Compound  Space group  Theory  Volume [Å³/atom]  measured
CaPb3  Pm-3m, cubic  PBE  30.6  volume 29.25 Å³/atom (diffraction)